| compound | space group | expt. | functional | B0 [GPa] |
|---|---|---|---|---|
| LiSr6Al6SbO18 | R-3, rhombohedral | - | r²SCAN | 65 |
| RbErMgBr6 | P312 | - | r2SCAN+rVV10 | 16 |
| tungsten rhenium boride W2Re4B3 | Ima2, orthorhombic | - | r2SCAN+rVV10 | 391 |
| Hf2TaAl | Cmcm | - | r²SCAN | 133 |
| Zn2AsBr | I-42d, tetragonal | - | r2SCAN+rVV10 | 45 |
| neodymium tungsten chromium boride Nd3WCr2B12 | Cmmm, orthorhombic | - | r²SCAN | 198 |
| dibarium nitride | I4/mcm, tetragonal | Ba2N (R-3m): bulk modulus = 21 GPa (synchrotron powder XRD in a diamond-anvil cell at room temperature) | r2SCAN+rVV10 | 12 |
| rhodium titanium tantalum oxide RhTiTaO6 | P4_2nm, tetragonal | - | r2SCAN+U | 243 |
| YMg3Hf12C4N12 | Im-3m, cubic | - | r²SCAN | 246 |
| Fr2SiO3 | C2/m | - | PBEsol | 28 |
| Ca4SnTe5 | R-3m | - | r2SCAN+rVV10 | 42 |
| Hf3Co3SnSb2 | Imm2 | - | r²SCAN | 146 |
| (OF2)(SF6) | Cm | - | r2SCAN+rVV10 | 9 |
| magnesium copper silicide MgCuSi | P6_3/mmc, hexagonal | - | r²SCAN | 83 |
| TaV3O6 | R3 | - | r2SCAN+U+rVV10 | 194 |
| lanthanum zinc oxide La4Zn2O | I4/mmm, tetragonal | - | r²SCAN | 58 |
| scandium aluminum silicide Sc2Al5Si | P4/mmm, tetragonal | - | r2SCAN+rVV10 | 94 |
| Ti-Ta-Mo compound TiTaMo | C2/m, monoclinic | - | r²SCAN | 190 |
| dysprosium orthogallate | R3m, rhombohedral | - | r²SCAN | 180 |
| Be16BC7 | R3m, rhombohedral | - | r²SCAN | 192 |
| tungsten rhenium carbide WRe8C | Pmn2_1, orthorhombic | - | r²SCAN | 384 |
| barium oxide Ba8O7 | Fm-3m, cubic | - | r2SCAN+rVV10 | 65 |
| lithium vanadium ruthenium germanide LiVRuGe | F-43m, cubic | - | r²SCAN | 178 |
| Mg2PdCuSnSb | R3m | - | r2SCAN+rVV10 | 83 |